{"compound": "carlinite (Tl2S)", "method": "HSE06 hybrid DFT", "remark": "it relaxed far from the starting structure", "computed minimum direct band gap [eV]": 1.55, "lab value": "band gap = 1.12 eV (anti-CdI2-type superstructure, optical absorption)"}
{"compound": "L21 MnRh2Ge", "method": "revTPSS", "atomic volume [Å³/atom]": 13.4}